[r2SCAN] Rh5Zn (P4/mmm), +2.4% biaxial strain in the (001) plane: lattice parameter a = 2.770 Å, lattice parameter c = 10.86 Å, theoretical density = 11.56 g/cc, average nearest-neighbour interatomic distance = 2.655 Å, min. Rh–1NN distance = 2.629 Å, maximum first-shell bond length around rhodium = 2.770 Å
[PBEsol] CsErS2 (#166): lattice parameter a = 4.039 Å, lattice parameter c = 23.54 Å, theoretical density = 5.457 g/cc, average nearest-neighbour interatomic distance = 2.901 Å, min. Cs–1NN distance = 3.427 Å, maximum first-shell bond length around cesium = 3.427 Å; vs experiment: a = 4.039, c = 24.017 Å
[PBEsol+DMFT] Al3CoRu2Ti3 (#189): maximum long-time d-shell magnetic moment in the paramagnetic phase = 0.211 Bohr magnetons, maximum instantaneous local moment of a d shell = 1.588 Bohr magnetons, quasiparticle mass enhancement = 1.197
[HSE06] LaMg4Y (#216): cell volume per atom = 27 Å³ per atom
[MS2] Al3NbNi2 (#123): cell volume per atom = 13 Å³ per atom
[HSE06] AgCu2 (#63), fixed Cu2In cell: calculated E_gap = 0.0 eV
[PBEsol] GaMg2Pd2 (#71): cell volume per atom = 17 Å³ per atom
[r²SCAN+D3(BJ)] Ba4ClF7 (#6): mean high-frequency relative permittivity = 2.447, polarization-averaged long-wavelength refractive index = 1.564
[r²SCAN+rVV10] Ga2Mn2S5 (#164) (remark: not the ground state): formation energy from the elements = -1.0 eV per atom
[PBEsol] HNZr (#216) (remark: without LO-TO splitting): ω_max(Γ) = 1139 1/cm
[MACE-MPA-0 (machine-learned potential)] BaS2Se2Y2 (#66): formation energy from the elements = -1.8 eV per atom
[MACE-MPA-0 (machine-learned potential)] GaHf2Zn3 (#25): Voigt–Reuss–Hill shear modulus = 74.82 GPa, modulus of elasticity (Hill average) = 182.6 GPa, Voigt-Reuss-Hill Poisson ratio ν_VRH = 0.220, polycrystalline longitudinal sound velocity = 4.516 km s⁻¹, transverse acoustic velocity vT in polycrystalline form = 2.705 km s⁻¹, Debye temperature from elastic constants = 347.5 K
[PBEsol] Be2CdSe2Te4Zn3 (#5), uniaxially strained by +2% along [100]: lowest q = 0 optical phonon frequency ν_opt (minus sign if imaginary) = 44.19 1/cm
[PBEsol] LaTeBr (P4/nmm), on the lattice of LaTeCl (remark: without LO-TO splitting): ω_max(Γ) = 193 1/cm
[PBEsol] KYTe2 (R3m): cell volume per atom = 35 Å³ per atom
[PBEsol] manganese diboride (MnB2) (#65) (remark: not the ground state): cell volume per atom = 7 Å³ per atom; vs experiment: MnB2 (P6/mmm): volume = 7.92 Å³/atom (diffraction)
[PBEsol] Ag2S4ScY (#35) (remark: doubtful): static dielectric constant κ = 21
[HSE06] AlAs3Ga2 (#119), at 1.5 gigapascals: calculated Eg^dir = 1.908 eV
[LDA] B2 ZnY (Pm-3m): density of states N(E) averaged over approximately EF ± 0.2 eV = 1.184 states/eV per atom, Fermi-surface average of vF = 2.725 10⁵ m/s
[PET-MAD-S 1.6 (machine-learned potential)] MoRuTaV (#99): cell volume per atom = 15 Å³ per atom
[r2SCAN] zinc oxide (ZnO) (#156): cell volume per atom = 12 Å³ per atom; vs experiment: ZnO (P63mc): volume = 11.90 Å³/atom (293 K, diffraction)
[PBEsol] C3N3Ta2V4 (#156): cell volume per atom = 9 Å³ per atom
[r2SCAN] rhombohedral Al4C3 (R-3m), +1% biaxial strain in the (10-10) plane: cell volume per atom = 12 Å³ per atom; vs experiment: unstrained Al4C3 (R-3m): volume = 11.42 Å³/atom (diffraction)
[HSE06] Se4Sn3Te2 (#164) (remark: doubtful: it includes the strain energy of another functional's geometry): formation energy from the elements = -0.3 eV per atom